Computed values

Calculations on ordered NbSn1.5Ge0.5 [Fdd2, orthorhombic] (+2.4% uniaxial strain along [001], other dimensions held) with DFT-r2SCAN yield an electronic DOS in a window of about ±0.4 eV centered on the Fermi energy of 0.501 states/eV per atom, a total energy per atom referenced to zero strain of 6.797 meV per atom and a uniaxial stress (+ tensile, − compressive) of 3.861 GPa. Calculations on MnCo5Tl6 [Cmmm, orthorhombic] (-1% biaxial strain in the (001) plane) with DFT-r2SCAN yield an electronic DOS in a window of about ±0.4 eV centered on the Fermi energy of 0.597 states/eV per atom, a spin polarization near the Fermi level of -45.40 % and a max. atomic spin moment m_s of 4.087 Bohr magnetons. With DFT-PBEsol, we obtain for Mg2Pt9Pd [P4/mmm, tetragonal] an electronic DOS in a window of about ±0.4 eV centered on the Fermi energy of 0.860 states/eV per atom, a G_Hill of 89.52 GPa, an E_VRH of 237.8 GPa, a C11 of 309.8 GPa, a C12 of 192.9 GPa and a C13 of 188.9 GPa. With DFT-r2SCAN, we obtain for CdV2O4 [Cmcm, orthorhombic] (remark: not the ground state; doubtful: it relaxed to a cell whose proportions differ from the given one's by over 8%) an electronic DOS in a window of about ±0.4 eV centered on the Fermi energy of 0.526 states/eV per atom, a spin polarization near the Fermi level of 99.97 %, a G_Hill of 44.96 GPa, an E_VRH of 125.6 GPa, a max. atomic spin moment m_s of 1.634 Bohr magnetons and a ν_VRH of 0.397. Experimentally, CdV2O4 (I41/amd) has an ordered moment of 1.19 μB (powder, for V). With DFT (LDA), we obtain for La6GeTe3S2 [C2/m, monoclinic] (+2.4% uniaxial strain along [010], other dimensions held) an electronic DOS in a window of about ±0.4 eV centered on the Fermi energy of 0.441 states/eV per atom. With DFT-r2SCAN, we obtain for Sn2WMoTe8 [P3m1, trigonal] an electronic DOS in a window of about ±0.4 eV centered on the Fermi energy of 0.362 states/eV per atom. With DFT-PBEsol, we obtain for Ta6Al7 [R-3m, rhombohedral] (-3% uniaxial strain along [11-20], other dimensions held) an electronic DOS in a window of about ±0.4 eV centered on the Fermi energy of 0.569 states/eV per atom, a total energy per atom referenced to zero strain of 15.15 meV per atom and a uniaxial stress (+ tensile, − compressive) of -10.58 GPa. With DFT (LDA), we obtain for ThBi [Pm-3m, cubic] an electronic DOS in a window of about ±0.4 eV centered on the Fermi energy of 0.978 states/eV per atom. Calculations on VPt3S3Se5 [P3m1, trigonal] with MS0 yield an electronic DOS in a window of about ±0.4 eV centered on the Fermi energy of 0.211 states/eV per atom, a spin polarization near the Fermi level of 52.17 % and a max. atomic spin moment m_s of 1.641 Bohr magnetons. Calculations on Ni3P [I-4] (-2.4% uniaxial strain along [001]) with DFT-r2SCAN yield an electronic DOS in a window of about ±0.4 eV centered on the Fermi energy of 0.620 states/eV per atom, a total energy per atom referenced to zero strain of 3.340 meV per atom and a uniaxial stress (+ tensile, − compressive) of -4.115 GPa. With DFT-r2SCAN, we obtain for FeAu9Cu2 [P4/mmm] (on the lattice of FePt9Cu2) an electronic DOS in a window of about ±0.4 eV centered on the Fermi energy of 0.367 states/eV per atom, a spin polarization near the Fermi level of -39.93 % and a max. atomic spin moment m_s of 3.071 Bohr magnetons. With DFT-PBEsol, we obtain for Ga9SnBi2 [P4/mmm, tetragonal] an electronic DOS in a window of about ±0.4 eV centered on the Fermi energy of 0.433 states/eV per atom. Calculations on Ta15Ru [Pm-3m, cubic] (at 10 GPa) with LAK yield an electronic DOS in a window of about ±0.4 eV centered on the Fermi energy of 1.051 states/eV per atom. With TM, we obtain for RuPt3Ni4Ge4 [P3m1, trigonal] an electronic DOS in a window of about ±0.4 eV centered on the Fermi energy of 0.607 states/eV per atom. With DFT-r2SCAN, we obtain for Sc4PAsBi2 [Imma, orthorhombic] (C2/m order with 62% unlike pairs) an electronic DOS in a window of about ±0.4 eV centered on the Fermi energy of 0.197 states/eV per atom and an energy per atom referenced to the P2/m-ordered phase with 46% unlike pairs of 43.95 meV per atom. Calculations on Zr2MnCu [Immm, orthorhombic] (+3% biaxial strain in the (001) plane, other dimensions held) with SG4 yield an electronic DOS in a window of about ±0.4 eV centered on the Fermi energy of 0.974 states/eV per atom, a total energy per atom referenced to zero strain of 26.45 meV per atom and an average in-plane normal stress (+ tensile, − compressive) of 8.496 GPa. Calculations on TiZr3S4Se4 [P3m1, trigonal] (on the lattice of TiW3S4Se4) with rVV10 yield an electronic DOS in a window of about ±0.4 eV centered on the Fermi energy of 0.576 states/eV per atom. With DFT-HSE06, we obtain for Pt4Ni3Sn [I4/mmm] (no spin) an electronic DOS in a window of about ±0.4 eV centered on the Fermi energy of 0.912 states/eV per atom. With r2SCAN-L, we obtain for Hf7AlC2N2 [Pmm2, orthorhombic] (+3% biaxial strain in the (001) plane, other dimensions held) an electronic DOS in a window of about ±0.4 eV centered on the Fermi energy of 0.499 states/eV per atom. With DFT-PBEsol, we obtain for FeRuAg2O8 [I-4] an electronic DOS in a window of about ±0.4 eV centered on the Fermi energy of 0.324 states/eV per atom, a spin polarization near the Fermi level of 28.50 % and a max. atomic spin moment m_s of 0.930 Bohr magnetons. With LAK, we obtain for orthorhombic Mo2C an electronic DOS in a window of about ±0.4 eV centered on the Fermi energy of 0.536 states/eV per atom. With DFT-PBEsol, we obtain for Cr5B3 [I4/mcm, tetragonal] (at 6 GPa) an electronic DOS in a window of about ±0.4 eV centered on the Fermi energy of 0.775 states/eV per atom. Calculations on V15Fe [Cmmm, orthorhombic] (at 8 GPa) with DFT-r2SCAN yield an electronic DOS in a window of about ±0.4 eV centered on the Fermi energy of 1.333 states/eV per atom. With r2SCAN+rVV10, we obtain for V2O5 [I4/mmm, tetragonal] (on the lattice of Nb2O5) an electronic DOS in a window of about ±0.4 eV centered on the Fermi energy of 0.225 states/eV per atom and a max. atomic spin moment m_s of 0.523 Bohr magnetons.